Simulation summary

We ran DFT-r2SCAN on W₃Ta₅ (R32, No. 155) and found that its cell length a is 7.375 Å, its c-axis length is 8.961 Å, its calculated density is 17.18 g/cc, its mean NN distance is 2.668 Å, its minimum first-shell distance around W is 2.601 Å and its maximum distance from W to its first-shell neighbors is 3.285 Å.

When SbNS₂F₆ (C2/m, No. 12) (at 1 GPa) is calculated with HSE06+D3, the cell length a is 9.570 Å, the c-axis length is 5.262 Å, the calculated density is 3.167 g/cc and the mean NN distance is 1.768 Å. Measurements on SbNS2F6 (C2/m) find a = 9.74, b = 6.644, c = 5.334 Å (single crystal, 183.2 K, single-crystal X-ray diffraction, on the paper's own axes).

We ran r2SCAN+D3(BJ) on ReMo₂SSe₅ (Cm, No. 8) (at 2 GPa) and found that its cell length a is 5.626 Å, its unit-cell edge length b is 9.736 Å, its c-axis length is 6.536 Å, its calculated density is 7.785 g/cc, its mean NN distance is 2.451 Å and its minimum first-shell distance around Se is 2.503 Å.

We ran DFT-r2SCAN on Si₂GeC₃ (Cm, No. 8) and found that its cell length a is 31.20 Å, its unit-cell edge length b is 3.128 Å, its c-axis length is 5.415 Å, its calculated density is 4.206 g/cc, its mean NN distance is 1.896 Å and its lattice angle β of the conventional cell is 99.98 degrees.